Computed values

Co (Im-3m)
functional: r2SCAN+rVV10
remark: doubtful: the cell is unstable against strain in DFT
bulk modulus: 213 GPa
expt.: Co (hcp, P63/mmc): bulk modulus = 191.4 GPa

HfMg4SiO8 (F-43m, cubic)
functional: DFT (PBEsol)
bulk modulus: 156 GPa

scandium monoarsenide (ScAs) (Fm-3m, cubic), cell parameters taken from ScP
functional: DFT (r2SCAN)
bulk modulus: 127 GPa

Sn2Mn4CN (P-3m1, trigonal)
functional: PET-OMat-S (machine-learned potential)
bulk modulus: 131 GPa

rutile hafnium dioxide
functional: AM05
bulk modulus: 227 GPa
expt.: HfO2 (PbCl2 type, Pnma): bulk modulus = 340 GPa

beta-brass (CuZn) (Pm-3m)
functional: DFT-LDA
bulk modulus: 151 GPa
expt.: bulk modulus = 116.1 GPa (298 K, adiabatic, from single-crystal elastic constants, ultrasonic)

WC-type niobium mononitride (P-6m2, hexagonal)
functional: DFT (PBE)
bulk modulus: 314 GPa
expt.: NbN (hexagonal epsilon-NbN, P63/mmc): bulk modulus = 360 GPa (powder, synchrotron XRD in diamond-anvil cell)

ordered Zr0.5Ti0.5N (P4/mmm, tetragonal)
functional: DFT (PBEsol)
bulk modulus: 276 GPa

NbTiN2 (Pmm2, orthorhombic)
functional: SevenNet-l3i5 (machine-learned potential)
bulk modulus: 239 GPa

ordered Si0.5Sn0.5 (P6_3mc, hexagonal)
functional: PET-MAD-S 1.6 (machine-learned potential)
bulk modulus: 59 GPa

Hf6WGa2 (P-62m)
functional: PET-OMat-S (machine-learned potential)
bulk modulus: 114 GPa

SnFe3 (Fm-3m, cubic)
functional: DFT (PBE)
bulk modulus: 144 GPa

Al2YScN4 (P-42m, tetragonal)
functional: DFT (PBEsol)
bulk modulus: 157 GPa

VTi2Hf2N5 (R-3m, rhombohedral)
functional: PET-OMAD-S (machine-learned potential)
bulk modulus: 263 GPa

Al2Co (I4/mmm, tetragonal)
functional: DFT (PBEsol)
bulk modulus: 152 GPa

In2BPAs2 (I-4m2)
functional: DFT (PBE)
bulk modulus: 67 GPa